PET-MAD-S 1.6 (machine-learned potential) gives monoclinic Al3 Ga1 N4 (Pm, No. 6) a mean atomic volume of 10.7 Å³ per atom. revPBE predicts that tetragonal Al1 As2 Tl1 (P4/mmm, No. 123) (P = 4.5 GPa) has a mean atomic volume of 21.7 Å³ per atom. PBEsol gives tetragonal Al2 O6 Pb1 Sr1 (I-42m, No. 121) a mean atomic volume of 10.6 Å³ per atom. SevenNet-0 (machine-learned potential) predicts that cubic Cr1 Hf1 O6 Sr2 (Fm-3m, No. 225) has a mean atomic volume of 12.8 Å³ per atom. SevenNet-l3i5 (machine-learned potential) predicts that rock salt SnS (Fm-3m, No. 225) has a mean atomic volume of 25.0 Å³ per atom. Experimentally, it has a volume of 24.39 Å³/atom (diffraction). MACE-MPA-0 (machine-learned potential) gives orthorhombic Co3 Ni2 Ru1 (Pmmm, No. 47) a mean atomic volume of 11.6 Å³ per atom. PET-MAD-S 1.6 (machine-learned potential) gives Ta3AlC2 MAX phase a mean atomic volume of 13.2 Å³ per atom. In the lab, it shows a volume of 13.32 Å³/atom (293 K, diffraction). rev-vdW-DF2 gives trigonal Ga2 In2 N3 Sb1 (P3m1, No. 156) a mean atomic volume of 17.3 Å³ per atom.